Simulation summary

| Compound | Method | Formation enthalpy [eV per atom] | observed |
|---|---|---|---|
| full-Heusler Co2FeSi | revPBE+D3 | -0.46 | formation enthalpy = -154 kJ/mol (powder, 298 K, high-temperature direct synthesis calorimetry) |